First-principles data

With hybrid DFT (HSE06), we obtain for GdCuSTe (R-3m) ([0001] axis strained uniaxially by -0.5%) a net spin moment of 1.8 μB/atom.

With DFT (PBEsol), we obtain for rutile SnO$_{2}$ ((100) in-plane biaxial strain of -2.25%, no out-of-plane cell relaxation) a harmonic average of the effective mass of holes over crystal directions of 1.687 m₀, a strain energy per atom of 19.13 meV per atom and an avg. in-plane stress (+ = tension) of -10.93 GPa.

Calculations on ordered In$_{0.5}$Al$_{3.5}$NSb$_{3}$ (Pmm2) with DFT (PBEsol) yield a density of 4.800 g/cm3, a mean nearest-neighbor separation of 2.317 Å, a cell length a of 4.023 Å, a unit cell dimension b of 8.663 Å, a c of 10.54 Å and a Sb-site bond length averaged over the 4 nearest neighbours of 2.710 Å.

Calculations on LaPtPb$_{2}$Si (I4mm) with rev-vdW-DF2 yield a DOS near E$_{F}$ (about ±0.2 eV) of 0.389 states/eV per atom, an isotropic shear modulus μ (Hill approximation) of 15.03 GPa, a polycrystalline Young's modulus (Hill) of 41.99 GPa, an elastic constant C$_{11}$ of 83.91 GPa, an elastic constant C$_{12}$ of 60.23 GPa and an elastic constant C$_{13}$ of 59.27 GPa.

Calculations on α-Bi$_{2}$O$_{3}$ (+1.5% equibiaxial strain in (001)) with DFT (PBEsol) yield a computed energy band gap of 2.1 eV. When unstrained Bi2O3 (P21/c) is measured, the band gap is 2.8 eV (approximate).

With PET-OMat-S (machine-learned potential), we obtain for TiTa$_{2}$CoAl$_{8}$ (Pmm2) (remark: without LO-TO splitting) a highest phonon wavenumber at q = 0 (without LO–TO splitting) of 384 cm^-1.

With DFT (LDA), we obtain for Ag$_{2}$AuSb$_{4}$ (C2/m) a θ$_{D}$ from elastic constants of 126.6 K.

With DFT (r2SCAN), we obtain for Al$_{2}$Ga$_{2}$N$_{3}$As (P3m1) ([0001] axis strained uniaxially by -3.6%) a DOS near E$_{F}$ (about ±0.2 eV) of 0.065 states/eV per atom, a strain energy per atom of 12.91 meV per atom and a uniaxial stress σ (positive in tension) of -8.527 GPa.

Calculations on 6H-Ba$_{4}$Ta$_{2}$O$_{9}$ (P6$_{3}$/m) ([1-100] axis strained uniaxially by +2.4%) with DFT (PBEsol) yield an atomic volume of 18 Å^3/atom. Measurements on unstrained Ba4Ta2O9 (P63/m) find a volume of 17.83 Å³/atom (diffraction).

Calculations on In2CoNiSn2 (R3m) (-0.8% biaxial strain in the (11-20) plane) with DFT (r2SCAN) yield a computed energy band gap of 0.0 eV.

With r²SCAN+D3(BJ), we obtain for ZrSn$_{2}$S$_{6}$ (P-3m1) an atomic volume of 23 Å^3/atom.

Calculations on BaSiOSe$_{2}$ (P2$_{1}$2$_{1}$2$_{1}$) with hybrid DFT (HSE06) yield a density of 4.368 g/cm3, a mean nearest-neighbor separation of 2.110 Å, a cell length a of 4.779 Å, a unit cell dimension b of 8.659 Å, a c of 12.47 Å and a mean first-shell distance at the Ba site of 2.774 Å.